WZ indium phosphide, (11-20) plane strained biaxially by -3% by PET-OMat-S+D3(BJ) (machine-learned potential) -> volume 25 Å³/atom; vs measured: unstrained InP (F-43m): volume = 25.27 Å³/atom (diffraction)
Tl2Te5 in I4/m, no. 87 by GGA-PBEsol -> energy of formation 0.0 eV/atom
Sc2MgO4 in R3m, no. 160, under an applied pressure of 5 GPa by GGA-PBEsol -> lowest optical phonon at the zone centre (negative if imaginary) 110.0 cm⁻¹, mean electronic relative permittivity 4.150, long-wavelength refractive index (mean over directions) 2.037, birefringence (extraordinary less ordinary index) -0.059
HfTi2VO8 in Pmmm by revTPSS -> largest spin moment on one atom 0.985 μB
Hf4ZrC2N3 in Imm2, no. 44, (001) plane strained biaxially by +1% by GGA-PBE -> density of states within about 0.2 eV of the Fermi level 0.271 states/eV per atom, energy relative to the unstrained cell 3.933 meV/atom, mean in-plane stress, positive in tension 5.348 GPa
ordered Hf0.5Zr0.5O2 in Pc, no. 7, (001) plane strained biaxially by +1% by GGA-PBEsol -> volume 11 Å³/atom
BaPbSn2O6 in P4/mmm, no. 123 by MACE-MPA-0 (machine-learned potential) -> energy of formation -1.9 eV/atom
La2PbHfO6 in R-3, no. 148 by GGA-PBE -> lattice constant a 6.206 Å, lattice constant c 14.90 Å, density 7.615 g/cm³, mean distance to the nearest neighbour 2.200 Å, shortest distance from O to its first shell of neighbours 2.102 Å, longest distance from O to its first shell of neighbours 2.102 Å
tetragonal BiOCl in P4/nmm, at 4 GPa by PBE+D3(BJ) -> lattice constant a 3.871 Å, lattice constant c 7.051 Å, density 8.186 g/cm³, mean distance to the nearest neighbour 2.549 Å, shortest distance from O to its first shell of neighbours 2.314 Å, longest distance from O to its first shell of neighbours 2.314 Å; vs measured: BiOCl (bismoclite, P4/nmm) at ambient pressure: density = 7.72 g/cm³; BiOCl (tetragonal, P4/nmm) at ambient pressure: a = 3.883, c = 7.347 Å
FePTe3, 2D sheet, in-plane uniaxial ε = +4%, ⊥ shortest lattice translation, other dimensions kept constant by LDA -> energy relative to the unstrained cell 13.44 meV/atom, uniaxial stress, positive in tension 2.716 N/m, density of states within about 0.2 eV of the Fermi level 0.566 states/eV per atom
α-cristobalite silica, +1.5% biaxial strain in (001), no Poisson relaxation by GGA-PBEsol -> energy relative to the unstrained cell 0.727 meV/atom, mean in-plane stress, positive in tension 0.817 GPa
Eu3Ru2Ge3 in Cmcm, no. 63 by PBE+U -> volume 23 Å³/atom
Sr2ZrRuO6 in I4/m, no. 87, (001) plane strained biaxially by +3% by r²SCAN -> lattice constant a 5.837 Å, lattice constant c 7.977 Å, density 5.664 g/cm³, mean distance to the nearest neighbour 2.145 Å, shortest distance from Ru to its first shell of neighbours 1.943 Å, longest distance from Ru to its first shell of neighbours 2.037 Å
GaAlO3 in Cm by GGA-PBE -> mean electron mass 0.31 m_e
Ga5P4As in Imm2 by HSE06@PBE -> calculated band gap 2.1 eV; vs measured: GaP0.8As0.2 (alloy, F-43m): band gap = 2.06 eV (polycrystal, indirect, photovoltaic and luminescence)
KGaGeO4 in P6_3, no. 173 by WC (remark: doubtful: it includes the strain energy of another functional's geometry) -> energy of formation -1.8 eV/atom
PdNi in R-3m, no. 166 by GGA-PBEsol -> lattice constant a 2.656 Å, lattice constant c 12.52 Å, density 10.76 g/cm³, mean distance to the nearest neighbour 2.589 Å, shortest distance from Pd to its first shell of neighbours 2.589 Å, longest distance from Pd to its first shell of neighbours 2.656 Å
PdAu2Bi in P3m1, no. 156, under an applied pressure of 8 GPa by r²SCAN -> density of states within about 0.2 eV of the Fermi level 0.327 states/eV per atom
AgVS2O8 in C2/m, no. 12 by PBE+U -> volume 14 Å³/atom
FeCo7 in Cmm2, no. 35 by EAM (force field) -> bulk modulus 181 GPa
willemite-II silicon nitride by r2SCAN+D4 -> mean electron mass 0.60 m_e; vs measured: Si3N4 (amorphous): electron mass = 0.5 m_e (film, approximate value)
ordered ScGa0.5Al0.5O3 in R3, no. 146 by GGA-PBEsol -> volume 10 Å³/atom
ordered Hf0.4Zr0.6O2 in I4/mmm, no. 139 by GGA-PBE -> volume 11 Å³/atom
NaCl-type copper(I) bromide by GFN1-xTB (tight binding) -> mean electron mass 0.23 m_e; vs measured: CuBr (cubic (Td), F-43m): electron mass = 0.25 m_e (single crystal)